Calculated properties

| Formula | Symmetry | System | Method | Atomic volume [Å^3/atom] | experimental value |
|---|---|---|---|---|---|
| Hf2PS2 | R-3m | - | r²SCAN+rVV10 | 20.4 | - |
| TaNSe | P213 | - | r²SCANh | 15.1 | - |
| H7K2Si | R-3m, rhombohedral | - | DFT (PBE) | 12.8 | - |
| Cs4CaCr3I12 | Im-3 | - | DFT (r2SCAN) | 40.9 | - |
| Al2B2O11P2 | Cm, monoclinic | - | DFT (PBE) | 22.1 | - |
| GeNa2O6Te | P-31c, trigonal | - | DFT (r2SCAN) | 12.0 | volume 11.96 Å³/atom (diffraction) |
| K2FeGaO4 | P1 | - | r²SCAN+rVV10 | 15.2 | - |
| HfO3Pb | R3c, rhombohedral | - | DFT (r2SCAN) | 14.2 | HfO3Pb (Pbam): volume 14.10 Å³/atom (100 K, diffraction) |
| F2Fe | I-42d, tetragonal | - | r²SCAN+U | 15.1 | F2Fe (P42/mnm): volume 12.16 Å³/atom (diffraction) |
| Au3GaSCl4 | Cmcm | no spin | DFT (PBE) | 36.8 | - |
| K2FeAs2 | Ibam | - | DFT (r2SCAN) | 28.9 | - |
| GeLi2Ni | P6_3/mmc, hexagonal | - | DFT (r2SCAN) | 14.7 | - |
| Ba2NbTe4 | P21/m | - | r²SCAN+rVV10 | 38.4 | - |
| Np2Pt3Si4 | Amm2, orthorhombic | - | DFT (r2SCAN) | 18.1 | - |
| LiN2Nb | Pc, monoclinic | - | r²SCAN+rVV10 | 11.2 | - |
| Pt3Pu | Pm-3m, cubic | - | DFT (PBE) | 18.0 | volume 17.29 Å³/atom (diffraction) |